Computed values

DFT-PBEsol gives Ti4GaC3 MAX phase (+2% biaxial strain in the (0001) plane) a DOS within ~0.4 eV of E_F of 0.263 states/eV per atom, a strain-induced change in total energy of 12.54 meV atom⁻¹ and a mean in-plane normal stress in the tension-positive convention of 8.419 GPa.

r2SCAN+D3(BJ) gives calcium disulfide (P-3m1) a volume per atom of 23.2 Å³ per atom.

DFT-PBEsol gives Zn2Cd3SSe4 (Imm2) a direction-averaged hole mass m_h (harmonic mean) of 0.198 m_0, a Hill shear modulus of 20.10 GPa, an aggregate Young's modulus Y (VRH) of 54.13 GPa, a Hill-averaged Poisson ratio of 0.346 and a polycrystalline P-wave velocity of 3.979 km s⁻¹.

DFT-PBEsol gives L10-ordered PtFe (remark: not the ground state) a ΔE_f of -0.18 eV/atom. In experiments on it, the formation enthalpy is -45.9 kJ/mol (give or take 0.02).

DFT (LDA) gives NbIr2Co (Amm2) (remark: doubtful: it includes the strain energy of another functional's geometry) a ΔE_f of -0.49 eV/atom.

AM05 gives V2RhNi (P4/mmm) a DOS within ~0.2 eV of E_F of 1.159 states/eV per atom and a mean magnitude of the group velocity on the Fermi surface of 3.216 10⁵ m/s.

DFT-r2SCAN gives W4IrPt3 (Fmm2) (+1.6% uniaxial strain along [010]) a volume per atom of 15.3 Å³ per atom.

DFT-r2SCAN gives Cd4SSe2Te (R3m) a DOS within ~0.2 eV of E_F of 0.135 states/eV per atom.

HLE17 gives BeGa2Te4 (I-4) (remark: doubtful) a CBM effective mass of 0.54 m_0.

DFT-r2SCAN gives Pb2SiTeSe3 (P2_1/m) a computed electronic band gap of 1.26 eV.

DFT-r2SCAN gives tetragonal yttrium niobate (I4_1/a) a unit-cell edge length a of 5.199 Å, a c-axis lattice parameter of 10.98 Å, a theoretical density of 5.502 g/cm³, an average nearest-neighbor distance of 1.952 Å, a shortest Nb–neighbor distance in the first coordination shell of 1.874 Å and a maximum first-shell Nb–neighbour separation r_max of 1.874 Å. When it is measured, a = 5.16, c = 10.91 Å (scheelite) and the density is 5.7 g/cm³ (fergusonite, tetragonal, natural mineral).

mTASK predicts that MgZnMo2N4 (P-3m1) has a direction-averaged hole mass m_h (harmonic mean) of 0.633 m_0.

LAK gives infinite-layer SrCuO2 a DOS within ~0.2 eV of E_F of 0.174 states/eV per atom and a mean magnitude of the group velocity on the Fermi surface of 6.864 10⁵ m/s.

DFT-r2SCAN predicts that TiZrN2 (C2/m) (+1.6% uniaxial strain along [010]) has a unit-cell edge length a of 13.66 Å, a b-axis length of 3.175 Å, a c-axis lattice parameter of 6.217 Å, a theoretical density of 6.343 g/cm³, an average nearest-neighbor distance of 2.177 Å and a shortest Zr–neighbor distance in the first coordination shell of 2.215 Å.

DFT-PBEsol predicts that TiTa2Se4 (C2/m) has a DOS within ~0.2 eV of E_F of 0.548 states/eV per atom, a spin polarization near the Fermi level of 12.09 % and a largest local magnetic moment (spin contribution) of 0.724 μB.

AM05 gives Hf2MnIn (P4/mmm) a Debye temperature Θ_D from the average sound velocity of 263.8 K.

TM predicts that SrCu2GeS4 (I-42m) has a computed E_g (direct) of 0.650 eV.

DFT-HSE06 gives KNa2YCl6 (R3) (+3% biaxial strain in the (0001) plane) a perpendicular strain ε_⊥ along the (0001) normal of -2.733 %.

mTASK predicts that Co8NiIr (P3m1) has a computed electronic band gap of 0.00 eV.

PBEsol0 predicts that scheelite-type rubidium perrhenate (+2% biaxial strain in the (100) plane) has a computed E_g (direct) of 6.444 eV.

SCAN+rVV10 predicts that Fe3Ge (Pm-3m) (-2% uniaxial strain along [001]) has a DOS within ~0.2 eV of E_F of 0.438 states/eV per atom, a mean magnitude of the group velocity on the Fermi surface of 4.882 10⁵ m/s, a spin polarization near the Fermi level of 10.85 %, a largest local magnetic moment (spin contribution) of 2.623 μB, a strain-induced change in total energy of 2.173 meV atom⁻¹ and a σ_uniaxial (tensile > 0) of -2.974 GPa. As measured, unstrained Fe3Ge (Pm-3m) has an ordered moment of 2.2 μB (for Fe, magnetization and Mossbauer spectroscopy).

DFT-r2SCAN predicts that FeCoPd4Si10 (C2/m) (remark: doubtful) has a volume per atom of 13.0 Å³ per atom.

DD-RSH-CAM gives Ca6SO2I6 (P-31m) a computed E_g (direct) of 4.398 eV.

DFT-PBEsol predicts that ZrTiIr4Cu2 (P4/mmm) (at 2 GPa) has a volume per atom of 14.1 Å³ per atom.

DFT-r2SCAN predicts that Zr2OsCo (R-3m) (-1.5% biaxial strain in the (110) plane) (remark: not the ground state) has a total magnetic moment per atom of 0.00 Bohr magnetons per atom.

rev-vdW-DF2 gives ruthenium tetroxide (C2/c) (+1.5% uniaxial strain along [100]) a computed electronic band gap of 2.35 eV.

DFT-PBEsol predicts that Sc5GaN6 (C2/m) (+1% biaxial strain in the (001) plane) (remark: doubtful) has a CBM effective mass of 0.28 m_0.

optB88-vdW gives Pb2Sn2SSe3 (P4mm) a volume per atom of 28.9 Å³ per atom.

RS-DDH predicts that YInOS2 (P4/nmm) has a computed electronic band gap of 2.31 eV.

DFT-r2SCAN gives Nb2CoIrNi8 (P-4m2) (-0.8% uniaxial strain along [100]) a total magnetic moment per atom of 0.34 Bohr magnetons per atom.

DFT (LDA) predicts that Hf3Zr2Se7Te3 (P3m1) has a computed electronic band gap of 0.00 eV.

DFT-r2SCAN predicts that MgCd2Zn2O5 (C222) has a CBM effective mass of 0.19 m_0.